DFT results

Crystal; Space group; System; experimental value; Theory; Remark; Result
zirconium molybdate; P-3m1; -; -; RS-DDH; -; theoretical energy band gap 5.70 eV
LiNiTe2; R-3m; -; -; r²SCAN+rVV10; -; "DOS within ~0.2 eV of E_F 0.713 states/eV per atom; average band velocity magnitude at E_F 4.200 10⁵ m/s"
CoWF6; R-3; -; -; PET-OMat-S (machine-learned potential); -; "elastic stiffness constant C44 28.66 GPa; ν (Hill average) 0.220; v_L (polycrystal) 3.231 km s⁻¹; transverse wave speed c_T in a polycrystalline solid 1.935 km s⁻¹; elastic Debye temperature θ_D 259.6 K"
Bi4Se3O4; Amm2; -; -; SevenNet-0 (machine-learned potential); without LO-TO splitting; highest-frequency Γ mode without LO–TO splitting 374 cm-1
ScTiCo4; F-43m; -; -; r²SCAN; -; atomic volume 12.4 Å³/atom
SrMgGa3; I-4m2; in the SrMgAl3 lattice; -; GGA-PBEsol; -; lowest ω_opt(Γ) (< 0 if imaginary) 82.17 cm-1
CdZnAl4O8; R3m; -; -; GGA-PBEsol; -; static dielectric constant 10.5
H2Sb2ZrO6; P-3m1; -; -; LDA; doubtful: it relaxed to a cell whose proportions differ from the given one's by over 8%; formation energy from the elements -1.46 eV per atom
CaMn2O8; P-3m1; -; -; HSE06+D3; doubtful: it relaxed to a cell whose proportions differ from the given one's by over 8%; atomic volume 16.1 Å³/atom
K2NaBi; F-43m; -; -; MACE-MPA-0 (machine-learned potential); -; formation energy from the elements -0.36 eV per atom
CsIF; I4/mmm; -; -; SG4; -; theoretical energy band gap 2.01 eV
Rb3ClBr2; P-3m1; in the Cs3ClBr2 lattice; -; MACE-MPA-0 (machine-learned potential); without LO-TO splitting; highest-frequency Γ mode without LO–TO splitting 114 cm-1
stishovite (silica); -; -2% uniaxial deformation along [100]; unstrained SiO2 (P42/mnm): volume = 7.75 Å³/atom (diffraction); mBEEF; -; atomic volume 7.7 Å³/atom
Rb2NaRhI6; P-3m1; -; -; GGA-PBEsol; -; elastic Debye temperature θ_D 90.46 K
In2Ga2STe2Se; Pm; -; -; HSE06+D3(BJ); -; theoretical energy band gap 1.03 eV
Co3Ge; I4/mmm; -; -; r²SCAN; doubtful; "DOS within ~0.2 eV of E_F 0.876 states/eV per atom; largest single-site spin moment (m_max) 1.647 μ_B"
NaCl-type magnesium selenide; -; -4.5% uniaxial deformation along [111]; -; r²SCAN; -; "energy relative to the unstrained structure 15.40 meV atom⁻¹; uniaxial stress (tension positive) -5.283 GPa"
InGa3N4; Pm; -; -; r²SCAN; -; atomic volume 12.4 Å³/atom
half-Heusler ZrPdGe; -; -; -; GGA-PBEsol; -; bulk modulus B 145 GPa
AgZnAsO4; I-4; under biaxial strain of +0.75% in the (001) plane; -; HSE06; -; theoretical energy band gap 2.82 eV
Sc2Ni4BCSi2; Amm2; -; -; AM05; -; atomic volume 11.4 Å³/atom
NbCo2B2; I4/mmm; -; -; r²SCAN; -; electron-phonon resistivity at 300 K 13.4 μΩ cm
Ca3ZnV2O8; R-3m; -; -; GGA-PBEsol; -; atomic volume 12.4 Å³/atom
L12 CrNi3; Pm-3m; under uniaxial strain of +2% in the [001] direction, other dimensions fixed; -; GGA-PBEsol; -; "DOS within ~0.2 eV of E_F 1.153 states/eV per atom; average band velocity magnitude at E_F 2.044 10⁵ m/s; spin polarization near E_F 78.81 %; largest single-site spin moment (m_max) 2.063 μ_B; energy relative to the unstrained structure 4.368 meV atom⁻¹; uniaxial stress (tension positive) 6.244 GPa"
KRbAuBr3Cl; Pm; -; -; r²SCAN+rVV10; -; DOS within ~0.4 eV of E_F 0.305 states/eV per atom
Al3PAsSb; Cm; -; -; r²SCAN; without LO-TO splitting; highest-frequency Γ mode without LO–TO splitting 417 cm-1
Pt2CuAu; I4/mmm; in the Pt2CuZn lattice; -; HSE06; -; theoretical energy band gap 0.00 eV
AgInSn; I4mm; -; -; GGA-PBEsol; -; formation energy from the elements 0.01 eV per atom
CdSbP; I212121; in the CdAsP lattice; -; HSEsol; -; theoretical minimum direct band gap 1.358 eV
RhPd; P-6m2; -; -; HSE12; doubtful: a missing or small moment may come from starting with too little spin, or none; atomic volume 14.3 Å³/atom
La3Cu; P4/mmm; -; -; rMS-RPBEl; doubtful: it includes the strain energy of another functional's geometry; formation energy from the elements -0.05 eV per atom
γ-silicon nitride; Fd-3m; +1.6% uniaxial deformation along [001]; unstrained Si3N4 (amorphous): refractive index = 2 (at 1060 nm, 298 K); HSE06+BSE; -; refractive index at 589 nm including excitonic effects 2.266